{"formula": "GaAl2As3", "sg": "Cc, #9", "xc": "DFT (r2SCAN)", "calculated least direct gap [eV]": 2.03}
{"formula": "BaAg2SnS4", "sg": "I222", "xc": "r2SCAN+rVV10", "static permittivity": 11.5}
{"formula": "wurtzite LiCl", "xc": "hybrid DFT (HSE06)", "energy of formation [eV/atom]": -1.97, "experiment": "LiCl (Fm-3m): formation enthalpy = -408.3 kJ/mol (at 298 K)"}
{"formula": "MgGa2SnN4", "sg": "Pmn2_1, #31", "xc": "r2SCAN+rVV10", "energy of formation [eV/atom]": -0.62}
{"formula": "2H-CaGe2", "xc": "DFT (r2SCAN)", "root-mean-square Fermi velocity [10⁵ m/s]": 4.50, "plasma frequency along a [eV]": 1.53, "plasma frequency along b [eV]": 1.53, "plasma frequency along c [eV]": 1.42}
{"formula": "BaZn2O3", "sg": "Immm, #71", "xc": "the Bethe-Salpeter equation for an X-ray absorption spectrum (on r2SCAN's bands)", "remark": "at one of O's 2 sites", "cross-section at the first peak of the O K edge by the Bethe-Salpeter equation [Mb]": 1.88}
{"formula": "MgS", "sg": "F-43m, #216", "xc": "a learned potential, harmonic, on a structure that the potential relaxed and DFT didn't", "lowest optical phonon at Γ (negative if imaginary) by a learned potential [cm⁻¹]": 343, "highest phonon at Γ without the LO shift by a learned potential [cm⁻¹]": 343, "lowest phonon among the waves that double the cell (negative if imaginary) by a learned potential [cm⁻¹]": 88, "most imaginary phonon (negative, or 0 if there is none) by a learned potential [cm⁻¹]": 0, "top of the phonon spectrum by a learned potential [cm⁻¹]": 450, "mean phonon frequency by a learned potential [cm⁻¹]": 255, "experiment": "MgS (Fm-3m): highest zone-centre phonon = 240 cm⁻¹ (infrared spectroscopy)"}
{"formula": "anti-ThCr2Si2-type Er2BiO2", "sg": "I4/mmm, #139", "case": "(103)-oriented surface", "xc": "DFT (r2SCAN)", "work function [eV]": 3.63}
{"formula": "Li2SiO3", "sg": "Cmc2_1, #36", "xc": "an optimally tuned hybrid", "calculated band gap [eV]": 9.31}
{"formula": "ScPt2Si", "sg": "Pnma", "xc": "DFT (r2SCAN)", "energy of formation [eV/atom]": -1.20}
{"formula": "SrPdIn4", "sg": "Cmcm, #63", "xc": "isotropic Eliashberg theory in r2SCAN", "superconducting temperature by isotropic Eliashberg theory in r2SCAN, with any correction for spin-orbit coupling [K]": 0.3}
{"formula": "MgZnS2", "sg": "P-4m2, #115", "xc": "Boltzmann equation in the hybrid HSE06", "share of the lattice thermal conductivity that is tunnelling between modes at 300 K by the Boltzmann equation in HSE06 [%]": 0.53, "ratio of the best direction's lattice thermal conductivity to the worst's at 300 K by the Boltzmann equation in HSE06": 1.25, "lattice thermal conductivity in its worst direction at 300 K by the Boltzmann equation in HSE06 [W/(m K)]": 14.93, "mean width of the phonons, as a share of their frequency, at 300 K by the Boltzmann equation in HSE06 [%]": 0.94, "mean lattice thermal conductivity in HSE06 at 300 K [W/(m K)]": 17.4}
{"formula": "GaAs", "sg": "I4/mmm, #139", "xc": "DFT (r2SCAN)", "energy of formation [eV/atom]": 0.01, "experiment": "GaAs (F-43m): formation enthalpy = -71 kJ/mol (298 K)"}
{"formula": "Ni5GeO4(BO3)2", "sg": "Pnma, #62", "xc": "r2SCAN+U", "volume [Å³/atom]": 9.2}
{"formula": "chalcopyrite BeSnAs2", "sg": "I-42d", "xc": "ensemble Monte Carlo (on r2SCAN's valleys corrected by HSE06)", "remark": "with couplings borrowed from higher states", "fall of the electrons' velocity between the field of its maximum and twice that field [%]": 8, "maximum drift velocity of electrons [10⁷ cm/s]": 0.86, "field at which electrons reach 90% of their maximum velocity [kV/cm]": 26, "electron mobility along the field by Monte Carlo [cm²/(V s)]": 530, "mean energy of electrons at 100 kV/cm [eV]": 0.237, "mean velocity of electrons over their first 50 nm at 100 kV/cm [10⁷ cm/s]": 1.08}
{"formula": "AlSb2Te2BrCl4", "sg": "C2/c", "xc": "DD-RSH-CAM with spin-orbit coupling", "calculated excess of the least direct gap over the band gap by DD-RSH-CAM [eV]": 0.00}
{"formula": "Mg2Cd3TeS4", "sg": "I-4m2, #119", "xc": "DFT (r2SCAN)", "net moment [μB/atom]": 0.00}
{"formula": "ScMg2Ni", "sg": "Cmcm, #63", "xc": "DFT (r2SCAN)", "density [g/cm³]": 3.33, "energy above competing phases [meV/atom]": 66, "cohesive energy [eV/atom]": 3.20, "states at Fermi level [per eV per atom]": 0.69}
{"formula": "perovskite SrIrO3", "xc": "r2SCAN, with independent particles", "film's extinction coefficient k at 365 nm": 1.15, "film's refractive index n at 365 nm": 1.68}
{"formula": "wurtz-stannite Li2CdSnS4", "xc": "strained cells' levels (r2SCAN, without spin-orbit coupling)", "electrons' deformation potential [eV]": 2.0}
{"formula": "Ba2ZnSe3", "sg": "Pnma, #62", "xc": "perturbation theory (r2SCAN)", "electronic permittivity, as AMSET was given it": 5.6}
{"formula": "Y3Pd2", "sg": "R-3, #148", "xc": "r2SCAN+rVV10", "density [g/cm³]": 6.58, "energy above competing phases [meV/atom]": 13, "cohesive energy [eV/atom]": 5.10, "states at Fermi level [per eV per atom]": 1.02}
{"formula": "As2Se2S", "sg": "C2/m, #12", "xc": "Boltzmann equation in r2SCAN+rVV10", "share of the lattice thermal conductivity that is tunnelling between modes at 300 K by the Boltzmann equation in r2SCAN [%]": 15.74, "ratio of the best direction's lattice thermal conductivity to the worst's at 300 K by the Boltzmann equation in r2SCAN": 5.14, "lattice thermal conductivity in its worst direction at 300 K by the Boltzmann equation in r2SCAN [W/(m K)]": 0.54, "mean width of the phonons, as a share of their frequency, at 300 K by the Boltzmann equation in r2SCAN [%]": 6.11, "mean lattice thermal conductivity at 300 K by the Boltzmann equation in r2SCAN [W/(m K)]": 1.38}
{"formula": "PbLu2Se4", "sg": "Pnma, #62", "xc": "DFT (r2SCAN)", "static permittivity": 42.7}